Calculated properties

Q: What does r2SCAN give for a neutral vacancy on the O sublattice (next to 2 Si) in GeSiN2O (space group Cm) (30-atom cell, μ_i = μ_i(pure element)) (remark: doubtful: it includes the strain energy of another functional's geometry)?
A: The formation enthalpy is 6.25 eV.

Task: estimate the PBEsol result for a neutral vacancy on the Bi sublattice in K2Hg2BiSb (space group P-6m2) (24-atom cell, μ_i = μ_i(pure element)).
Answer: formation enthalpy 1.03 eV

Task: estimate the RPBE result for the AuAg3 (0001) surface (space group P63/mmc) (d_slab = 4.7 Å) (remark: doubtful: it includes the strain energy of another functional's geometry).
Answer: surface energy 0.40 J m⁻²

Q: What does PET-OMat-S (machine-learned potential) give for the YSc (11-20) surface (space group P-6m2) (d_slab = 5.2 Å)?
A: The surface energy is 1.00 J m⁻².

Task: estimate the PBEsol result for a neutral vacancy on the Ta sublattice in TaSnS2 (space group P63/mmc) (32-atom cell, μ_i = μ_i(pure element)).
Answer: formation enthalpy 4.94 eV

Task: estimate the PET-OMAD-S (machine-learned potential) result for CoNiSi2 (space group P21).
Answer: cell volume per atom 10.8 A^3/atom

Task: estimate the PBE result for the (0001) surface of Fe3Ni2 (space group R-3m) (4.1 Å film).
Answer: electronic density of states near the Fermi level (within about 0.2 eV) 1.182 states/eV per atom, spin polarisation of the electronic states near the Fermi level -77.31 % and highest spin moment of any atom 2.760 Bohr magnetons

Q: What does r2SCAN+D3(BJ) give for a two-dimensional (2D) nanosheet of manganese disulfide (MnS2) (space group P-1) (thickness 1 layer)?
A: The computed E_g (direct) is 0.856 eV.

Q: What does PBEsol give for the (100) surface of Hf3Ge2 (space group P4/mbm) (10.7 Å film)?
A: The surface energy is 2.38 J m⁻².

Task: estimate the PW91 result for the BeNi3Al2 (010) surface (space group Cmmm) (d_slab = 12.0 Å) (remark: doubtful: it includes the strain energy of another functional's geometry).
Answer: surface energy 1.58 J m⁻²

Q: What does vdW-DF-cx give for the PdNi2 (11-20) surface (space group P-3m1) (d_slab = 6.6 Å)?
A: The computed energy band gap is 0.00 eV.

Q: What does r2SCAN0 give for Sn4S5Se3 (space group Pm)?
A: The computed largest energy gap near the Fermi level is 2.349 eV and the computed HOMO-LUMO gap is 2.349 eV.
As measured, SnS1.25Se0.75 (alloy, P-3m1) has an optical gap of 1.71 eV (300 K, piezoreflectance).

Task: estimate the HSE06@PBE result for the hexagonal lanthana (0001) surface (d_slab = 6.0 Å).
Answer: computed E_g (direct) 5.522 eV
Experiment gives La2O3 (C-form, Ia-3) an optical gap of 5.6 eV (film, onset of strong absorption, UV absorption edge).

Task: estimate the LDA result for Ga3AlN2P2 (space group Cm) (remark: doubtful: the gap is so narrow that the bands may be inverted).
Answer: electron band mass 0.12 mₑ

Task: estimate the PBEsol result for the ZrWC2 (11-20) surface (space group P-6m2) (d_slab = 7.7 Å).
Answer: surface energy 3.62 J m⁻²

Q: What does PBE give for zinc metastannate (ZnSnO3) (space group R32)?
A: The hole effective mass (harmonic mean over directions) is 1.716 mₑ, the isotropic shear modulus μ (Hill approximation) is 50.48 GPa, the E_Hill is 136.3 GPa, the elastic tensor component C11 is 246.8 GPa, the elastic tensor component C12 is 136.4 GPa and the elastic tensor component C13 is 93.97 GPa.